Calculated properties

Formula, Symmetry, Method, Bulk modulus [GPa], measured
Cu3PtRh2, Amm2, PET-MAD-S 1.6 (machine-learned potential), 187, -
Ag2LaLiP2, P-3m1, PBEsol, 88, -
Ag2HgGeTe3S, Cm, MACE-MPA-0 (machine-learned potential), 33, -
CaMgAg, I4mm, PBEsol, 41, -
Al2Ni2VTa, P-4m2, vdW-DF3-opt2, 158, -
Hf2V2CN2, Imm2, PBEsol, 237, -
Sn2Zr4CN, P-3m1, PBEsol, 146, -
Mo2TaSiC4, P3m1, HSE06, 233, -
Ti2GaS, R3m, PBEsol, 121, -
ordered In0.2Al0.8P, Imm2, PBEsol, 83, -
AuCaB, P-6m2, N12, 86, -
Ag2Pt5, I4/mmm, PBEsol, 219, -
NbSnPt2Se8, P2/m, rVV10, 42, -
cubic MgO2, -, r2SCAN, 146, -
HgNaSbS4, I-4, PBEsol, 16, -
SnZrBa2O6, P4/mmm, PBEsol, 158, -
ordered Mg0.2Cd0.2Hg0.6Se, R3m, PET-OMat-S (machine-learned potential), 43, -
Hg5SSe3Te, R3m, PBEsol, 50, -
Ga5InSe5S, Cm, HSE06+D3(BJ), 37, -
SnGaNa, P6_3/mmc, PBEsol, 26, -
VScO4, Cmcm, PET-MAD-S 1.6+D3(BJ) (machine-learned potential), 89, "VScO4 (zircon, I41/amd): bulk modulus 178 GPa (300 K, high-pressure powder XRD)"
ordered Ba0.5Sr0.5ZnO2, Pmn2_1, SevenNet-0+D3(BJ) (machine-learned potential), 96, -
SrMg3, Fm-3m, PET-OMAD-S (machine-learned potential), 27, -
Al3BP4, Cm, r2SCAN, 99, -
Na3Au2I, P4/mmm, SevenNet-0 (machine-learned potential), 23, -
VNb2HfC4, P4/mmm, PBEsol, 297, -
SrZrNi2, P4/mmm, PBEsol, 75, -
PtCaN, P4_2/mmc, HSE06, 114, -
PtRuMoTi, Pmmm, PBEsol, 261, -
CuZnSr2As2, P-6m2, PBEsol, 57, -
ordered K0.25Na0.25Li0.5BeSb0.5P0.5, Cm, PET-OMAD-S (machine-learned potential), 44, -
Sn3PbSe2S2, Cmmm, PET-OMat-S (machine-learned potential), 47, -